{"formula": "YRhAu2", "sg": "I4/mmm, no. 139", "case": "neutral gold-on-rhodium antisite, 36-atom host supercell, chemical potentials taken from the elemental phases", "xc": "PET-OMat-S (machine-learned potential)", "formation energy [eV]": -0.32}
{"formula": "AgCuAl6", "sg": "Fm-3m, no. 225", "case": "neutral copper vacancy, 32 atoms/cell", "xc": "HSE06", "remark": "doubtful", "density of states within about 0.4 eV of the Fermi level [states/eV per atom]": 0.340}
{"formula": "Sr4CaO5", "sg": "I4/m, no. 87", "case": "(0 0 1)-oriented surface, 10.1-Å-thick slab", "xc": "WC", "ionization energy [eV]": 3.12}
{"formula": "BaPt2As2", "sg": "I4/mmm, no. 139", "case": "neutral arsenic vacancy (4-fold site), 30-atom host supercell, chemical potentials taken from the elemental phases", "xc": "r2SCAN", "formation energy [eV]": 1.26}
{"formula": "Mg2C3 (magnesium sesquicarbide)", "sg": "Pnnm, no. 58", "case": "manganese-on-magnesium substitution, 1 out of 16", "xc": "r2SCAN", "net spin moment of the cell [μB]": 5, "largest spin moment on one atom [μB]": 4.037}
{"formula": "OsOBrCl", "sg": "C2/c, no. 15", "xc": "r²SCAN+D3(BJ)", "mean distance from Cl to its 2 nearest neighbours [Å]": 2.395, "mean distance from Br to its 2 nearest neighbours [Å]": 2.534}
{"formula": "Ir3PtGa4", "sg": "P4/mmm, no. 123", "case": "neutral gallium-on-iridium antisite (next to 8 Ga, 5 Ir and 1 Pt), 32-atom host supercell, chemical potentials taken from the elemental phases", "xc": "PBEsol", "formation energy [eV]": 1.61}
{"formula": "Ga7PAs6", "sg": "R3m, no. 160", "case": "neutral gallium-on-arsenic antisite (site 6 of 6), 42-atom host supercell, chemical potentials taken from the elemental phases", "xc": "PET-OMat-S (machine-learned potential)", "formation energy [eV]": 1.90}
{"formula": "VNi5P", "sg": "P4/mmm, no. 123", "xc": "HSE12", "density of states within about 0.4 eV of the Fermi level [states/eV per atom]": 0.210, "spin polarisation near the Fermi level [%]": 39.90, "largest spin moment on one atom [μB]": 1.687}
{"formula": "La3MnGaS7", "sg": "P63, no. 173", "case": "neutral oxygen at an interstitial site, 24 atoms/cell", "xc": "r²SCAN+rVV10", "remark": "not the ground state", "calculated widest gap near the Fermi level [eV]": 1.366, "calculated gap between filled and empty levels [eV]": 1.366}
{"formula": "SrCoRuGe2", "sg": "I-4m2, no. 119", "case": "(1 0 0)-oriented surface, 8.2-Å-thick slab", "xc": "r²SCAN+rVV10", "electron affinity [eV]": 4.03}
{"formula": "Sr2Zn3InGe4", "sg": "P-4m2, no. 115", "case": "silicon-on-germanium substitution (site 3 of 3), 12.5% Si doping", "xc": "LDA", "remark": "doubtful: the k-mesh, or the interpolation on it, may be too coarse", "density of states within about 0.4 eV of the Fermi level [states/eV per atom]": 0.199}
{"formula": "Hf3ZrRu4Co16", "sg": "P-43m, no. 215", "xc": "r2SCAN", "density of states within about 0.4 eV of the Fermi level [states/eV per atom]": 0.986, "spin polarisation near the Fermi level [%]": -55.21, "largest spin moment on one atom [μB]": 1.768, "energy of mixing from ZrRuCo4 and HfRuCo4 in the F-43m structure [meV/atom]": 0.181}
{"formula": "Mo3Ag", "sg": "Cmmm, no. 65", "case": "neutral silver-on-molybdenum antisite (8-fold site), 36 atoms/cell", "xc": "r2SCAN", "density of states within about 0.4 eV of the Fermi level [states/eV per atom]": 0.665}
{"formula": "rhombohedral arsenic telluride", "case": "freestanding sheet, layer count 3", "xc": "HSE06+D3", "ionization energy [eV]": 4.88}
{"formula": "IrRhGe4", "sg": "I41/amd, no. 141", "case": "(0 1 0)-oriented surface, 8.3-Å-thick slab", "xc": "HSE06", "density of states within about 0.2 eV of the Fermi level [states/eV per atom]": 0.339}
{"formula": "Sn3Si11C2", "sg": "P3m1, no. 156", "case": "magnesium-on-tin substitution (site 1 of 3), 1 out of 9", "xc": "r2SCAN", "density of states within about 0.4 eV of the Fermi level [states/eV per atom]": 0.094}
{"formula": "La2Zn3MnGe4", "sg": "P-4m2", "case": "neutral H interstitial, 30-atom cell", "xc": "HSE06", "density of states within about 0.4 eV of the Fermi level [states/eV per atom]": 0.263, "spin polarisation near the Fermi level [%]": -30.80, "net spin moment of the cell [μB]": 11.3, "largest spin moment on one atom [μB]": 4.110}
{"formula": "CoPTe", "sg": "P21/c, no. 14", "xc": "BLYP", "remark": "doubtful: it includes the strain energy of another functional's geometry", "formation energy [eV per atom]": -0.01}
{"formula": "FeB-type zirconium monosilicide", "case": "(1 1 0)-oriented surface, 6.6-Å-thick slab", "xc": "SG4", "work function [eV]": 3.85}
{"formula": "Pd6AuSn12", "sg": "R-3", "case": "neutral Au-on-Sn antisite (4-fold site), 38-atom cell, from the pure elements", "xc": "MS-PBEl", "remark": "doubtful: it includes the strain energy of another functional's geometry", "formation energy [eV]": 0.52}
{"formula": "In2Sn7", "sg": "P-31m, no. 162", "xc": "vdW-DF-cx", "remark": "doubtful: it includes the strain energy of another functional's geometry", "formation energy [eV per atom]": -0.01}
{"formula": "ZrTiTa2N4", "sg": "Pmm2, no. 25", "case": "neutral nitrogen vacancy (next to 3 Ta, 1 Ti and 2 Zr), 32-atom host supercell, chemical potentials taken from the elemental phases", "xc": "r²SCAN+SOC", "remark": "doubtful: it includes the strain energy of another functional's geometry", "formation energy [eV]": 3.08}
{"formula": "AgInSeTe", "sg": "R3m, no. 160", "case": "arsenic-on-tellurium substitution, 1 out of 7", "xc": "PBEsol", "density of states within about 0.4 eV of the Fermi level [states/eV per atom]": 0.279}
{"formula": "In3GaSeS3", "sg": "Pm, no. 6", "case": "tin-on-indium substitution (next to 1 In and 3 S), 1 out of 12", "xc": "optB88-vdW", "calculated widest gap near the Fermi level [eV]": 0.941, "calculated gap between filled and empty levels [eV]": 0.000}
{"formula": "Mg3NiO4", "sg": "Cmmm, no. 65", "xc": "PBEsol", "magnetic moment [μB per atom]": 0.25}
{"formula": "Ca4N2ClI", "sg": "R-3m", "xc": "PBEsol", "formation energy [eV per atom]": -1.50}
{"formula": "LaCu2P2", "case": "film with its surfaces parallel to the (10-11) planes, about 12 Å thick, orientation given in the ordered crystal's axes, with gadolinium in place of the outermost lanthanum", "xc": "r2SCAN", "work function [eV]": 4.43}
{"formula": "YbBi2O4I", "sg": "P4/mmm", "case": "neutral Yb vacancy, 32-atom cell, from the pure elements", "xc": "TM", "remark": "doubtful: it includes the strain energy of another functional's geometry", "formation energy [eV]": 11.72}
{"formula": "rhombohedral bismuth", "case": "substitutional antimony, 1 out of 32", "xc": "r2SCAN", "remark": "doubtful", "density of states within about 0.4 eV of the Fermi level [states/eV per atom]": 0.135}
{"formula": "Sb2AsS2", "sg": "C2/m, no. 12", "xc": "HSE06+D3", "volume [Å³ per atom]": 24.0, "experimental value": "volume 24.04 Å³/atom (diffraction)"}
{"formula": "LiGaSeS", "sg": "I212121, no. 24", "xc": "PBEsol", "hole mass (harmonic mean over directions) [m_e]": 0.510, "shear modulus (Hill average) [GPa]": 18.64, "Young's modulus (Hill average) [GPa]": 48.87, "highest zone-centre vibration of the computed cell [cm⁻¹]": 379.5, "median energy of the optical transitions [eV]": 5.683, "energy of mixing from LiGaS2 and LiGaSe2 in the I-42d structure [meV/atom]": 3.289}